First-principles data

CsRbNaAs in P63mc by PBEsol -> ΔEf -0.33 eV/atom
Be2MgZnGe4N8 in Pm by LDA (remark: doubtful: it includes the strain energy of another functional's geometry) -> ΔEf -0.67 eV/atom
tetragonal Ni2MnSc3 in P4/mmm by r²SCAN -> ΔEf -0.33 eV/atom
orthorhombic Rb4O8I3Cl in Imm2 by HSE06 (remark: doubtful: two programs disagree under PBEsol) -> ΔEf -0.78 eV/atom
TiNb2N3 in P-6m2 by SevenNet-0 (machine-learned potential) -> ΔEf -1.19 eV/atom
Na2LiNb3Rh3In3 in Imm2 by TM (remark: doubtful: it includes the strain energy of another functional's geometry) -> ΔEf -0.14 eV/atom
orthorhombic BaTeS3 in Pnma by r2SCAN+SOC (remark: doubtful: it includes the strain energy of another functional's geometry) -> ΔEf -1.09 eV/atom
monoclinic CrP4 in C2/c by r²SCAN -> ΔEf -0.29 eV/atom
monoclinic Zn3CdMgTe5 in Cm by PBEsol -> ΔEf -0.47 eV/atom
tetragonal Zn2Ca3Sr in P4mm by optPBE-vdW (remark: doubtful: it includes the strain energy of another functional's geometry) -> ΔEf -0.21 eV/atom
monoclinic Pt2IrS6 in C2/m by rev-vdW-DF2 -> ΔEf -0.50 eV/atom
rhombohedral ZnHg3MgTe5 in R3m by HSE06 -> ΔEf -0.49 eV/atom
Yb5Si3 in P63/mcm by MS-PBEl (remark: doubtful: it includes the strain energy of another functional's geometry) -> ΔEf -0.32 eV/atom; vs observed: formation enthalpy -386.4 kJ/mol, or -0.5006 eV/atom (298 K, Knudsen effusion mass spectrometry and weight loss)
monoclinic Sc6Sb5Se in C2/m by PBEsol -> ΔEf -1.11 eV/atom
Hf6NO in R-3 by PBEsol -> ΔEf -1.22 eV/atom
tetragonal InK2CsBr4 in I4/mmm by PET-OMAD-S (machine-learned potential) -> ΔEf -1.54 eV/atom
trigonal MoNa2F6 in P-31m by LDA (remark: doubtful: it includes the strain energy of another functional's geometry) -> ΔEf -3.00 eV/atom
stetindite (CeSiO4) by HSE06 -> ΔEf -3.34 eV/atom; vs observed: formation enthalpy -1972 kJ/mol (powder, 298 K, oxide melt solution calorimetry)
MoReS4 in Pmmn by r2SCAN+rVV10 (remark: doubtful: it includes the strain energy of another functional's geometry) -> ΔEf -0.74 eV/atom
monoclinic HgAg2Pd4Ta2 in Cm by vdW-DF (remark: doubtful: it includes the strain energy of another functional's geometry) -> ΔEf -0.04 eV/atom
monoclinic Si2GeSn in P2/m by PBEsol -> ΔEf 0.12 eV/atom
orthorhombic NiLa5Te2 in Pbam by OFR2 (remark: doubtful: it includes the strain energy of another functional's geometry) -> ΔEf -0.94 eV/atom
monoclinic Ti3Zr5Se8 in Cm by PET-MAD-S 1.6 (machine-learned potential) -> ΔEf -1.37 eV/atom
Ag2MoBr6 in R-3 by r²SCAN (remark: doubtful: it includes the strain energy of another functional's geometry) -> ΔEf -0.70 eV/atom